First-principles data

Q: What does DFT (r2SCAN) give for ZrMnGaC in P-6m2 (remark: doubtful)?
A: The volume is 14.3 Å³/atom.

Q: What does rev-vdW-DF2 give for carbon diselenide in P4_2/mnm, #136?
A: The volume is 30.5 Å³/atom.

Q: What does MACE-MPA-0 (machine-learned potential) give for Ti5Mo in P-3m1, #164?
A: The volume is 16.6 Å³/atom.

Task: estimate the DFT (PBEsol) result for Ti3CoS6 in R3, #146 (R3 order with 55% unlike pairs).
Answer: volume 16.6 Å³/atom

Q: What does SOGGA give for TiAu2 in I4/mmm, #139 (-1.5% biaxial strain in the (110) plane)?
A: The volume is 15.9 Å³/atom.
When unstrained TiAu2 (I4/mmm) is measured, the volume is 16.74 Å³/atom (diffraction).

Q: What does DFT (r2SCAN) give for δ-dinickel silicide (+2% uniaxial strain along [010])?
A: The volume is 10.7 Å³/atom.
Measurements on unstrained Ni2Si (Pnma) find a volume of 10.92 Å³/atom (diffraction).

Q: What does DFT (r2SCAN) give for Ba3MgTa2Se9 in P-3m1, #164?
A: The volume is 27.3 Å³/atom.

Task: estimate the EAM (force field) result for TaWCo6 in I4mm.
Answer: volume 12.3 Å³/atom